DFT results

Formula  Symmetry  System  Theory  Remark  Result  experiment
TlGaSeTe  R3m  -  PBE+D3(BJ)  -  V/N 29.7 Å³/atom  -
tantalum mononitride  P-62m, No. 189  -  SevenNet-0 (machine-learned potential)  -  V/N 11.5 Å³/atom  volume = 11.34 Å³/atom (diffraction)
NaGaBr4  Cmcm  -  MACE-MPA-0+D3(BJ) (machine-learned potential)  -  V/N 34.4 Å³/atom  -
Fe2CoNi  P4/mmm  (110) surface, 6.1 Å film  LDA  -  γ<sub>surf</sub> 2.50 J m⁻²  -
Ag9GaSn2  P-3m1  -  PET-MAD-S 1.6 (machine-learned potential)  -  bulk modulus 72 GPa  -
LaMn<sub>2</sub>Si<sub>2</sub> (101) surface  I4/mmm, No. 139  film thickness 11.1 Å  PBEsol  -  magnetization M 0.86 Bohr magnetons per atom  -
CGeO<sub>2</sub>Si  C222<sub>1</sub>, No. 20  -  LDA  doubtful: it includes the strain energy of another functional's geometry  ΔE<sub>f</sub> -1.28 eV atom⁻¹  -
tetragonal zirconium oxide  -  substitutional P impurity at the O site, 1-in-16 replacement  PBEsol  -  substitution energy 8.46 eV  -
AlIn<sub>3</sub>N<sub>3</sub>Sb  Pmm2, No. 25  neutral Al-on-Sb antisite defect, 32-atom supercell  PBEsol  -  mean outward relaxation of the nearest neighbours around the defect -0.084 Å; largest displacement magnitude among host-lattice atoms 0.476 Å  -
LaLuTe<sub>6</sub>  Amm2, No. 38  -  PBE+D3(BJ)  -  V/N 29.6 Å³/atom  -
Bi<sub>13</sub>O<sub>20</sub>  I23, No. 197  substitutional Sn impurity at the Bi site (4-fold site), 1-in-13 replacement  PBE  -  lattice parameter along the a axis 10.40 Å; ⟨d⟩ from the doped site to its 4 NNs 1.995 Å; atomic volume change ΔΩ/Ω<sub>0</sub> -1.917 %  -
ordered AlSe<sub>0.5</sub>S<sub>0.5</sub>  P6<sub>3</sub>mc, No. 186  2D form, 1L  LDA  -  m<sub>e</sub>* 0.52 mₑ  -